[HSE06+D3(BJ)] 3R-TaS2 in R3m (remark: without LO-TO splitting): highest phonon wavenumber at q = 0 (without LO–TO splitting) = 423 cm^-1; vs expt.: TaS2 (2H, P63/mmc): highest zone-centre phonon = 404 cm⁻¹ (single crystal, 300 K, Raman spectroscopy)
[r2SCAN meta-GGA] Au3TaSe2Te2 in Cmm2: CBM effective mass = 0.25 m0
[revPBE0] CdCN2 in R-3m, +3% biaxial strain in the (11-20) plane: calculated direct band gap = 4.343 eV
[DFT (PBEsol)] Na2LiAlH6 in Fm-3m: atomic volume = 9.7 A^3/atom
[PET-OMAD-S (machine-learned potential)] In3Ga3Al2Sb8 in R3m: shear modulus (VRH average) = 23.43 GPa, VRH Young's modulus = 59.89 GPa, elastic stiffness coefficient c11 = 80.08 GPa, elastic stiffness coefficient c12 = 28.48 GPa, elastic stiffness coefficient c13 = 25.03 GPa, elastic stiffness coefficient c33 = 87.92 GPa
[DFT (PBEsol)] ordered CuAlSe0.5S0.5Te in C2: calculated E_gap = 0.72 eV
[r2SCAN meta-GGA] NaAg2PoF in P4/mmm: atomic volume = 20.6 A^3/atom
[r2SCAN meta-GGA] Fe3Ni3Sb2As in P-6 (remark: not the ground state): lowest q = 0 optical phonon frequency ν_opt (minus sign if imaginary) = 69.05 cm^-1
[BEEF-vdW] Ca4CdAs in P4/mmm: density of states N(E) averaged over approximately EF ± 0.2 eV = 0.486 states/eV per atom
[r2SCAN meta-GGA] YZnSn2 in P4/nmm, -1% biaxial strain in the (001) plane: lattice strain Δd/d0 of the (001) planes = 1.014 %
[DFT (PBEsol)] PbLaAgSeTe2 in Cmcm (remark: doubtful): mean electronic dielectric constant ε∞ = 14.71, n∞ (orientational average) = 3.836
[PBEsol+U] alpha-PbO2-type TiO2, -1.2% uniaxial strain along [010]: energy difference ΔE with respect to the unstrained lattice = 1.081 meV per atom, σ (uniaxial, tension positive) = -2.692 GPa
[DFT (PBEsol)] AlBN2 in R3m, +1.5% shear strain between [1-100] and [0001]: energy difference ΔE with respect to the unstrained lattice = 0.679 meV per atom, shear stress component = 1.792 GPa
[HSE06 hybrid DFT] monoclinic InVO4 in C2/m: E_f = -2.11 eV/atom
[DFT (PBEsol)] Ni3Ga in Pm-3m: net magnetization = 0.19 μB per atom; vs expt.: Ni3Ga (Pm-3m): saturation moment per atom = 0.029 μB (doped with 0.1 at.% Fe; printed per Fe atom, magnetization)
[GLLB-SC] PbZn3S4 in I-42m: CBM effective mass = 0.35 m0
[r2SCAN meta-GGA] Sn2TaNbO7 in Cm: static dielectric constant = 34.6
[HSE06 hybrid DFT] TaNbCo4Al6 in I4/mmm: atomic volume = 12.9 A^3/atom
[rev-vdW-DF2] AlS in R-3m (remark: without LO-TO splitting): highest phonon wavenumber at q = 0 (without LO–TO splitting) = 489 cm^-1
[HISS+SOC] Mg2RhAl3 in P6_3/mmc: density of states N(E) averaged over approximately EF ± 0.4 eV = 0.301 states/eV per atom
[r2SCAN meta-GGA] Ba2Cu3P in Pmm2: density of states N(E) averaged over approximately EF ± 0.2 eV = 0.413 states/eV per atom, ħω_p (directional average) = 3.355 eV, direction-averaged ρλ = 22.73 10⁻¹⁶ Ω m²
[r2SCAN meta-GGA] LaCuTe in P-6m2, on the lattice of LaPdTe: ρ0λ within the basal plane = 69.78 10⁻¹⁶ Ω m², c-axis resistivity scaling figure of merit (ρ0λ) = 67.19 10⁻¹⁶ Ω m²
[PET-OMAD-S+D3(BJ) (machine-learned potential)] Au2ZnSiS4 in Pmn2_1, -3.6% biaxial strain in the (001) plane (remark: doubtful: it relaxed to a cell whose proportions differ from the given one's by over 8%): energy difference ΔE with respect to the unstrained lattice = 14.56 meV per atom, average in-plane stress (tensile positive) = -3.087 GPa
[HSE06 hybrid DFT] LaNi2Ge2 in I4/mmm: lowest q = 0 optical phonon frequency ν_opt (minus sign if imaginary) = 38.01 cm^-1
[WC] Ir2PtZn4 in Cmmm: calculated E_gap = 0.00 eV
[DFT (PBEsol)] Hf3ZrC2S2 in P3m1: lowest q = 0 optical phonon frequency ν_opt (minus sign if imaginary) = 83.90 cm^-1, basal-plane resistivity due to electron-phonon scattering at 300 K = 10.72 μΩ·cm, c-axis resistivity due to electron-phonon scattering at 300 K = 19.11 μΩ·cm, λep = 0.138, electron MFP at 300 K = 24.17 nm
[HSE06 hybrid DFT] Sr3VBiO8 in R3m: CBM effective mass = 0.43 m0
[PET-OMat-S (machine-learned potential)] CaZrCo2 in P4/mmm, on the lattice of CaZrIr2: lowest q = 0 optical phonon frequency ν_opt (minus sign if imaginary) = 96.05 cm^-1
[DFT (PBEsol)] CsKZrF6 in P312, -4.5% biaxial strain in the (10-10) plane, other dimensions held (remark: without LO-TO splitting): highest phonon wavenumber at q = 0 (without LO–TO splitting) = 573 cm^-1
[DFT (PBEsol)] SrTlO6I in P312: CBM effective mass = 0.42 m0
[HSE06 hybrid DFT] BeMg3Se4 in I-42m, on the lattice of BeMg3S4: calculated E_gap = 3.74 eV
[rMS-RPBEl] Mg2LaYZn4In2 in C222: E_f = -0.37 eV/atom